* AlN, (0001) in-plane biaxial strain of +1.5%, no out-of-plane cell relaxation: PBEsol wavenumber of the lowest-lying optical phonon at the Brillouin zone centre (negative if imaginary) 238.6 cm^-1, ε∞ (isotropic average) 4.633, zero-frequency electronic refractive index (directional average) 2.152, optical anisotropy Δn (ne − no) 0.048 [experiment: unstrained AlN (P63mc): electronic permittivity = 4.6, refractive index = 2.2]
* trigonal CdZnSeTe in P3m1, no. 156: PBEsol E_form -0.49 eV per atom
* LaYAl2O6 in R32: PBE conduction-band effective mass 1.31 m0
* cubic ScGa3N4 in Pm-3m, no. 221, +1.5% (110) biaxial strain: PBE wavenumber of the lowest-lying optical phonon at the Brillouin zone centre (negative if imaginary) 119.0 cm^-1
* monoclinic CuAg2TeS3I in Cm, no. 8: SevenNet-0+D3(BJ) (machine-learned potential) (remark: without LO-TO splitting) maximum zone-center phonon frequency (no LO-TO splitting) 317 cm^-1
* half-Heusler ZrNiGe in F-43m: PBEsol conduction-band effective mass 0.65 m0
* rhombohedral MgZnO2 in R-3m, no. 166, -1% uniaxial deformation along [0001]: GW (G₀W₀@PBE) computed minimum direct energy gap 5.021 eV [experiment: MgZnO2 (alloy, P63mc): band gap = 4.5 eV (film)]
* WTaIrPt in Pmm2, at 4 GPa: PBEsol mean atomic volume 15.1 Å³ per atom